compound	symmetry	system	theory	calculated band gap [eV]	measured
rubidium azide	I4/mcm, No. 140	in the CsN3 lattice	HSE06	5.18	-
Ru2AgCu5	P4/mmm, No. 123	-	HSE06	0.00	-
FrAgCuPo2	I-4m2, No. 119	-	HSE06	0.00	-
InAl4P3As2	Imm2	-3.6% biaxial strain in the (001) plane	TASK	2.10	-
LiPdGa2	Fm-3m, No. 225	-	HSE06	0.00	-
Y2Co4AlGa3	Amm2	-	HSE06	0.00	-
Nb4Cu	Fmmm, No. 69	in the Nb4Au lattice	HSE06	0.00	-
W3Ge5As	C2, No. 5	-	LDA	0.00	-
Ni3Ag	Pm-3m, No. 221	-	HSE06	0.00	-
LiPr2S3H	Immm, No. 71	-	PBEsol	0.00	-
B2 magnesia	-	-	DD-r2SCANH	5.90	MgO (magnesia, Fm-3m): band gap 7.8 eV
ScInGa2N4	P2/m, No. 10	+3% uniaxial deformation along [001]	MN15-L	1.31	-
Sr3PCl3	Pm-3m, No. 221	-	HSE06	2.47	-
KZn2AlS4	I-42m, No. 121	-	r2SCAN0	3.86	-
Al2B3N5	I-4m2	at 5 GPa	PBEsol	2.31	-
FrBe2BO3F2	R32	-	DD-r2SCANH	9.95	-
KNaAsH	P3m1	-	HSE06	1.41	-
Zr4GaO2S	P-6m2, No. 187	in the Zr4GaN2S lattice	r2SCAN	0.00	-
Fe4AlGe3	Im-3m, No. 229	-	HSE06	0.00	-
Mo2Si3C5	R3m, No. 160	(0001) plane strained biaxially by +2%, remaining dimensions unchanged	HISS	0.00	-
Sr5Se4Te	Immm, No. 71	uniaxial strain ∥ [001]: +3.6%, transverse dimensions constant	HSE06	2.77	-
Nb3Te2	I4/mmm	+1% biaxial strain in the (001) plane	LDA	0.00	-
moganite (silicon dioxide)	-	+1.5% (010) biaxial strain	PBEsol+D3	5.76	unstrained SiO2 (quartz, P3121): band gap 9.0 eV (approximate)
HgGa2S2Se2	C2, No. 5	external pressure of 3 GPa	evGW0@r2SCAN	2.56	-
Mg4ZnO5	I4/mmm, No. 139	-	PBEsol+U	3.23	-
LiBeZrAu	F-43m, No. 216	-	PBEsol	0.91	-
CsRb3S2	P-4m2, No. 115	-	HSEsol	2.79	-
Cd4HgTe5	I-4, No. 82	-	HSE06	1.18	Cd4HgTe5 (alloy, F-43m): band gap 1.05 eV (300 K, optical transmission)
K2Mg2AsP	P2_1/m, No. 11	2/2 SL	HSE06	2.21	-
Na2CaGeCl6	R3, No. 146	-0.75% (0001) biaxial strain	vdW-DF-C09	4.03	-
Cd2GeTe4	I-4	-	HSEsol	1.28	-
α-AgGaO2	R-3m	-1% uniaxial strain along [11-20]	HSE06	2.02	unstrained AgGaO2 (3-layer polytype, R-3m): band gap 2.5 eV (powder, diffuse reflectance)